First-principles data

Formula & Symmetry & System & Theory & Remark & Result & observed \\
\hline
Pb2ScTaO6 & #25 & - & PBE & - & V/N 14.2 A^3/atom & - \\
Y3Sc4N7 & #12 & ordered, space group C2/m, 48% unlike pairs & PET-OMAD-S (machine-learned potential) & - & bulk modulus B 176 GPa & - \\
alpha-Si3N4 & - & (0001) in-plane biaxial strain of +1.5%, no out-of-plane cell relaxation & PBEsol & - & mean nearest-neighbour (NN) spacing 1.746 Å; smallest first-neighbour distance of nitrogen 1.740 Å; distance from N to its farthest first-shell neighbor 1.766 Å & - \\
GaAlN2 & #156 & +2% isotropic strain within the (11-20) plane & PBE+D3 & - & strain energy E_s 10.06 meV per atom; average in-plane stress (tensile positive) 7.593 GPa & - \\
In & #166 & - & optB88-vdW & doubtful & N(E) within ~0.4 eV of E_F 0.469 states/eV per atom & - \\
β1-Ni3Si & - & - & PBEsol & - & V/N 10.4 A^3/atom & - \\
defect chalcopyrite CdGa2Se4 & I-4 & - & PBE & without LO-TO splitting & highest Γ-point phonon frequency 240 cm⁻¹ & highest zone-centre phonon 257 cm⁻¹ (single crystal, room-temperature Raman) \\
Sn8C7Ge & #156 & -0.8% isotropic strain within the (0001) plane & rev-vdW-DF2 & - & N(E) within ~0.4 eV of E_F 0.157 states/eV per atom; average in-plane stress (tensile positive) -1.544 GPa & - \\
Ga2AlP3 & #119 & uniaxial ε_[100] = +1%, ε_⊥ = 0 & HSE06@PBE & - & calculated energy band gap 2.25 eV & - \\
HfZr3O8 & #65 & - & optB88-vdW & - & harmonic average of the effective mass of holes over crystal directions 1.924 m_0 & - \\
luberoite (Pt5Se4) & - & - & PBEsol & - & calculated energy band gap 0.00 eV & - \\
NbSSe & - & sheet, +1% biaxial strain in its plane & PET-OMat-S (machine-learned potential) & without LO-TO splitting & highest Γ-point phonon frequency 341 cm⁻¹ & - \\